formula; space group; system; theory; remark; ε(0); observed
rhombohedral LaAlO3; R-3c; sheared by +2.25% between the [1-100] and [11-20] axes; PBEsol; -; 26; unstrained LaAlO3 (perovskite, R-3c): static permittivity = 24 (300 K, length-dependent impedance measurement)
CaAg2GeS4; I222; -; r²SCAN+D3(BJ); doubtful; 14; -
magnesium zinc oxide (MgZn5O6); P-3m1; 12 GPa; r²SCAN+D3(BJ)-ATM; -; 16; -
MgLa2TiO6; C2/m; -; r²SCAN+D3(BJ)-ATM; -; 34; MgLa2TiO6 (P21/c): static permittivity = 27.6 (powder, microwave resonator)
Ruddlesden-Popper Ba2SnO4; I4/mmm; -0.8% (001) biaxial strain; PBEsol; -; 19; -
LiYPdGe; F-43m; -; PBEsol; doubtful; 26; -
Zn3TeS2; I212121; (001) biaxial strain, ε_∥ = +3%, ε_⊥ = 0; PBEsol; doubtful; 20; -
KNaMg2As2; P4mm; -; PBEsol; doubtful; 16; -
Mg3N2; R-3c; -; r²SCAN+D4; -; 12; -
zircon-type ScVO4; -; -; r²SCAN+D3(BJ)-ATM; -; 17; -
BaAlBSnO6; R3; -; PBEsol; -; 16; -
BeAg2GeS4; I-4; sheared by +2.25% between the [110] and [001] axes; r²SCAN; -; 9; -